[WC] SrSn3 in #221: volume = 28 Å³/atom
[PET-OMAD-S (machine-learned potential)] ordered ZnSe0.25S0.25Te0.5 in #111: volume = 24 Å³/atom
[DFT (PBE)] SrAg2As2 in I4/mmm: volume = 23 Å³/atom
[MACE-MPA-0+D3(BJ) (machine-learned potential)] MgSn3O4 in Amm2: volume = 18 Å³/atom
[MACE-MPA-0 (machine-learned potential)] Mo2RuIrO8 in P2/m (remark: doubtful: it relaxed to a cell whose proportions differ from the given one's by over 8%): volume = 12 Å³/atom
[PET-OMAD-S (machine-learned potential)] TlSe in #140: volume = 27 Å³/atom; vs experiment: volume = 28.02 Å³/atom (diffraction)
[PBE+SOC] NaCl-type KI: volume = 46 Å³/atom; vs experiment: volume = 44.09 Å³/atom (diffraction)
[EAM (force field)] Cu: volume = 12 Å³/atom; vs experiment: volume = 11.79 Å³/atom (293 K, diffraction)
[DFT (PBEsol)] NbP in #109: volume = 16 Å³/atom
[DFT (PBEsol)] SrScSi4 in #119: volume = 20 Å³/atom
[MACE-MPA-0+D3(BJ) (machine-learned potential)] Bi3SbTe6 in #6: volume = 33 Å³/atom
[SevenNet-0 (machine-learned potential)] ZrSiO4 in #119: volume = 12 Å³/atom; vs experiment: ZrSiO4 (I41/amd): volume = 10.97 Å³/atom (diffraction)
[DFT (PBE)] FeCoNi in #156: volume = 11 Å³/atom
[DFT (PBEsol)] CoNi4Al2Si3 in #38: volume = 11 Å³/atom
[PBE+D3(BJ)] TaIrTe4 in #31: volume = 25 Å³/atom
[PET-MAD-S 1.6 (machine-learned potential)] GaAlP2 in P3m1: volume = 20 Å³/atom
[bond-order (force field)] zinc-blende CdSe in F-43m: volume = 28 Å³/atom; vs experiment: CdSe (P63mc): volume = 28.05 Å³/atom (diffraction)
[DFT (PBEsol)] ordered Sn0.25Si0.75 in #156: volume = 23 Å³/atom
[DFT (PBE)] NiFe in #166: volume = 11 Å³/atom; vs experiment: NiFe (P4/mmm): volume = 11.49 Å³/atom (diffraction)
[DFT (r2SCAN)] rock-salt ScN in Fm-3m: volume = 11 Å³/atom; vs experiment: volume = 10.94 Å³/atom (diffraction)
[revPBE] YTaO4 in #119: volume = 15 Å³/atom; vs experiment: YTaO4 (P2/c): volume = 12.22 Å³/atom (diffraction)
[DFT (PBE)] YSc4N5 in #12: volume = 12 Å³/atom
[PBE+D3+SOC] NaGa3 in #225: volume = 19 Å³/atom
[MACE-MPA-0 (machine-learned potential)] ordered Mg0.25Cd0.25Zn0.5O in #38: volume = 14 Å³/atom